| Compound | Space group | System | Theory | Remark | Result | measured |
|---|---|---|---|---|---|---|
| Al₂Cr₂NbHfC₂ | P3m1 | - | SevenNet-l3i5 (machine-learned potential) | - | elastic constant C44 74.67 GPa; Poisson's ratio (Hill average) 0.317; longitudinal speed of sound in a polycrystal 6.137 km/s; transverse speed of sound in a polycrystal 3.178 km/s; elastic Debye temperature 443.1 K | - |
| Mo₃WSeTe₇ | P3m1 | - | PBE0@PBE | - | calculated band gap 1.61 eV | - |
| sodium indate | R3̄m | +0.8% isotropic strain within the (0001) plane | PBE | - | calculated smallest direct gap 1.927 eV | unstrained NaInO2 (rhombohedral delafossite, R-3m): band gap 3.9 eV (powder, diffuse reflectance spectroscopy) |
| Pb2HfTiO6 | R3m | - | SevenNet-0 (machine-learned potential) | - | energy relative to the Imm2 structure 0.37 meV/atom | - |
| SnTi₂Pb₃O₉ | Pm | - | rSCAN | - | energy of formation -2.26 eV per atom | - |
| RuTl3 | P42/mnm | - | r2SCAN | - | volume 24.4 Å³ per atom | - |
| MgZr4O8 | R-3m | - | PBEsol | - | density of states within about 0.4 eV of the Fermi level 0.274 states/eV per atom | - |
| zinc-blende AlAs | F-43m | at 3 GPa | PBEsol | - | calculated smallest direct gap 2.196 eV | AlAs (cubic, F-43m) at ambient pressure: smallest direct gap 2.95 eV |
| TiN | P63/mmc | -1% uniaxial strain along [11-20] | BLYP | - | density of states within about 0.2 eV of the Fermi level 0.553 states/eV per atom | - |
| InPd₂Ni | F4̄3m | at 6 GPa | PBEsol | - | lattice constant a 6.112 Å; density 11.24 g/cm³; mean distance to the nearest neighbour 2.647 Å; shortest distance from Pd to its first shell of neighbours 2.647 Å; longest distance from Pd to its first shell of neighbours 2.647 Å; change in volume -3.170 % | - |
| TiRhAl2 | I4/mmm | on the lattice of TiCoAl2 | PBEsol | - | density of states within about 0.2 eV of the Fermi level 0.805 states/eV per atom; mean Fermi velocity 2.357 10⁵ m/s; spin polarisation near the Fermi level 71.52 %; largest spin moment on one atom 0.865 μB | - |
| NiCoB | Ima2 | -1.6% isotropic strain within the (001) plane | PBEsol | - | density of states within about 0.2 eV of the Fermi level 0.980 states/eV per atom; spin polarisation near the Fermi level -19.44 %; largest spin moment on one atom 0.205 μB; energy relative to the unstrained cell 5.997 meV/atom; mean in-plane stress, positive in tension -7.235 GPa | - |
| AcCl3 | P63/m | on the lattice of AcBr3 | r2SCAN | - | hole mass (harmonic mean over directions) 1.911 m_e | - |
| CsCl-type TlI | Pm-3m | - | HSE06@PBE | - | calculated band gap 2.37 eV | TlI (Cmcm): band gap 2.87 eV (single crystal, 2 K, polarised reflectance) |
| SnPtTe4 | P2/m | -1.2% uniaxial strain along [010] | LAK | - | density of states within about 0.2 eV of the Fermi level 0.305 states/eV per atom | - |
| ZnSiBi₂ | P4/mmm | - | MACE-MPA-0 (machine-learned potential) | - | volume 24.3 Å³ per atom | - |
| ZnSnO2 | P4mm | - | r2SCAN | doubtful | hole mass (harmonic mean over directions) 1.101 m_e | - |
| W2Se3Te | Imm2 | - | PET-MAD-S 1.6+D3(BJ) (machine-learned potential) | without LO-TO splitting | top optical phonon 308 cm⁻¹ | - |
| NbZrO₄ | P4̄m2 | - | MACE-MPA-0 (machine-learned potential) | - | volume 11.3 Å³ per atom | - |
| WNbS₄ | Cm | -2.4% isotropic strain within the (100) plane | r2SCAN+rVV10 | - | density of states within about 0.2 eV of the Fermi level 0.442 states/eV per atom | - |
| rock-salt scandium antimonide | - | - | PBE | - | bulk modulus 66 GPa | bulk modulus 58 GPa (powder, synchrotron X-ray diffraction under pressure) |
| TiKPCl | R3m | uniaxially strained by -4.5% along [0001] | PBEsol | - | density of states within about 0.2 eV of the Fermi level 0.495 states/eV per atom; mean Fermi velocity 0.941 10⁵ m/s; spin polarisation near the Fermi level 91.36 %; largest spin moment on one atom 0.688 μB; energy relative to the unstrained cell 9.637 meV/atom; uniaxial stress, positive in tension -2.868 GPa | - |
| GaIn₂AlO₆ | R3 | - | PBE | - | lattice constant a 5.287 Å; lattice constant c 13.93 Å; density 6.239 g/cm³; mean distance to the nearest neighbour 1.995 Å; shortest distance from In to its first shell of neighbours 2.102 Å; longest distance from In to its first shell of neighbours 2.312 Å | - |
| B₅P₃As₂ | R3m | - | GFN1-xTB (tight binding) | - | volume 12.4 Å³ per atom | - |
| Ge₃Si₃N₈ | R3 | - | HSE06@PBE | - | calculated band gap 4.30 eV | - |
| HZO | P2₁/c | - | PBE0@PBE | - | calculated smallest direct gap 6.460 eV | - |
| Nb₂Ti₃C₂N₃ | Imm2 | -2.25% isotropic strain within the (001) plane | LDA | - | density of states within about 0.2 eV of the Fermi level 0.404 states/eV per atom | - |
| CdMn4S5 | R-3m | -0.75% biaxial strain in the (0001) plane | MACE-MPA-0 (machine-learned potential) | - | energy relative to the unstrained cell 0.517 meV/atom; mean in-plane stress, positive in tension -0.622 GPa | - |
| TiCsOSe | Pmm2 | - | optB88-vdW | - | net moment 0.21 μB per atom | - |
| GaIn₂N₃ | Cc | - | RPBE | - | energy relative to the Imm2 order -4.720 meV/atom | - |
| MgCdSSe | Pmm2 | - | r2SCAN | - | hole mass (harmonic mean over directions) 0.473 m_e | - |
| Fe2Mn | P-3m1 | - | MEAM (force field) | not the ground state | lowest optical phonon at the zone centre (negative if imaginary) 88.53 cm⁻¹ | - |